Computed values

SiAsCl [Ima2, no. 46], 1.5 GPa
functional: GW (G₀W₀@PBE)
computed smallest direct gap: 1.754 eV

Ni3Co2Fe5 [P2/m, no. 10], ε_[010] = -1%, uniaxial
functional: DFT-PBE
net magnetic moment: 1.7 μB/atom

PtMoS4 [P-3m1], on the lattice of PtMoSe4
functional: rev-vdW-DF2
remark: doubtful
density of states within about 0.2 eV of the Fermi level: 0.300 states/eV per atom

SiO2 [Ama2, no. 40], (100) biaxial strain, ε_∥ = +2%, ε_⊥ = 0
functional: HSE06@PBE
computed band gap: 7.4 eV
measured: unstrained SiO2 (amorphous, fused silica): band gap 9.0 eV (298 K)

Si5C3Ge2 [Imm2]
functional: DFT-r2SCAN
longest distance from Ge to its first shell of neighbours: 2.326 Å

Co4GeSi3 [R3, no. 146], (0001) biaxial strain, ε_∥ = +1%, ε_⊥ = 0
functional: DFT-PBE
computed band gap: 0.0 eV

Si2GeSn [Pmma, no. 51], ε_[100] = -0.8%, uniaxial
functional: DFT-PBE
volume: 25 Å³/atom

GaInS2 [R3m, no. 160]
functional: PBE+D3
bulk modulus: 32 GPa

Li5F3Cl2 [R-3m], at 6 GPa
functional: LDA (VWN)
computed band gap: 4.5 eV

GaTi2 [P63/mmc, no. 194], ε_[11-20] = -1%, uniaxial
functional: DFT-PBE
lattice constant a: 4.534 Å
lattice constant c: 5.477 Å
density: 5.678 g/cm³
mean distance to the nearest neighbour: 2.649 Å
shortest distance from Ti to its first shell of neighbours: 2.605 Å
longest distance from Ti to its first shell of neighbours: 2.969 Å
measured: unstrained GaTi2 (B8_2 (Ni2In type), P63/mmc): a = 4.514 Å

Mn2Sr2O5 [Pbam, no. 55], +0.75% biaxial strain parallel to (010)
functional: DFT-r2SCAN
remark: not the ground state
volume: 13 Å³/atom
measured: unstrained Mn2Sr2O5 (Pbam): volume 12.58 Å³/atom (diffraction)

Ge2SSe [P21/m, no. 11], (001) biaxial strain, ε_∥ = +3.6%, ε_⊥ = 0
functional: DFT (LDA)
computed band gap: 0.8 eV
measured: unstrained Ge2SSe (alloy, Pnma): band gap 1.28 eV (optical absorption)

Nb2V3C5 [I4/mmm, no. 139]
functional: PET-MAD-S 1.6 (machine-learned potential)
volume: 10 Å³/atom

MoNb2Si6 [C222, no. 21], -0.75% biaxial strain parallel to (001)
functional: DFT-r2SCAN
longest distance from Nb to its first shell of neighbours: 2.769 Å
strain normal to the (001) plane: 0.359 %

AlFe2BiO6 [R3, no. 146]
functional: revTPSS
hole mass (harmonic mean over directions): 1.468 m_e
largest spin moment on one atom: 3.779 μB

B2 AlPt [Pm-3m, no. 221]
functional: DFT-PBEsol
remark: without LO-TO splitting
highest zone-center phonon frequency: 226 cm-1